* CaSeF (C2/m): r2SCAN meta-GGA calculated band-gap energy 2.50 eV
* C₈H₂₀Cu₂I₂N₄S₄ (P1̄), at 1 GPa: HSE06+D3(BJ) (remark: doubtful: the cell may not be fully relaxed) calculated band-gap energy 3.21 eV
* IrCuAl₂ intermetallic (Cmme): rMS-RPBEl calculated band-gap energy 0.00 eV
* NaAlO₂ (sodium aluminum oxide) (P6₃/mmc), on the lattice of AgAlO2: PBEsol+D3 calculated band-gap energy 1.85 eV
* HgBH₅ (C2/c): HSE06 hybrid DFT (remark: doubtful: two programs disagree under PBEsol) calculated band-gap energy 1.53 eV
* cubic KMnCl₃, -3% biaxial strain in the (111) plane: evGW@r2SCAN calculated band-gap energy 7.11 eV
* LaGaN₂ (lanthanum gallium nitride) (P3₁21), -3.6% uniaxial strain along [0001], other dimensions held: DD-r2SCANH calculated band-gap energy 4.25 eV
* NaAgIn2Se4 (C2): r2SCANh calculated band-gap energy 1.63 eV
* PuSi (plutonium silicide) (F4̄3m): PBEsol+SOC (remark: not the ground state) calculated band-gap energy 0.00 eV
* wurtzite InSb (P6₃mc): HSE06 hybrid DFT (remark: doubtful: the gap is so narrow that the bands may be crossed or inverted) calculated band-gap energy 0.11 eV; vs expt.: InSb (sphalerite, F-43m): band gap = 0.18 eV (at Γ)
* ScNaV₂O₇ (scandium sodium vanadium oxide) (C2), on the lattice of ScAgV2O7: DD-r2SCANH calculated band-gap energy 5.73 eV
* In₂Si₂O₇ (P2₁/m), on the lattice of Y2Si2O7: HSE06 hybrid DFT calculated band-gap energy 3.68 eV
* BiTaO₄ (bismuth tantalum oxide) (Cmcm): GGA-PBEsol calculated band-gap energy 2.36 eV; vs expt.: BiTaO4 (P-1): band gap = 2.77 eV (powder, UV-visible diffuse reflectance)
* ordered Hg₀.₅Zn₀.₅S₀.₅Se₀.₅ (R3m): PBE0 calculated band-gap energy 1.42 eV
* Cu2SiSe3 (P21/c), -1.5% biaxial strain in the (001) plane: HSE06 hybrid DFT (remark: doubtful: the k-points may have missed a band edge, or a crossing of bands) calculated band-gap energy 1.95 eV
* Sn₃O₄ (tin oxide) (Pbam): DFT-LDA calculated band-gap energy 0.92 eV; vs expt.: Sn3O4 (phase not stated): optical gap = 2.62 eV (hydrothermally grown microspheres)